First-principles data

## rock salt BaTe (#225)
PET-MAD-S 1.6 (machine-learned potential) results
volume per atom: 43.7 A^3/atom
measured: volume 42.62 Å³/atom (diffraction)

## gamma-MoC (#187)
PET-OMAD-S (machine-learned potential) results
E_form: -0.22 eV atom⁻¹
measured: formation enthalpy -8.4 kJ/mol, or -0.0435 eV/atom (simple hexagonal, 298 K)

## cubic InP (#216)
DFT (PBEsol) results
theoretical E_g^dir: 0.557 eV
measured: band gap 1.35 eV (sphalerite, at Γ)

## Sc3AlC (#221), in the Ti3AlC lattice
DFT (r2SCAN) results
remark: doubtful
density of states within about 0.2 eV of the Fermi energy: 0.152 states/eV per atom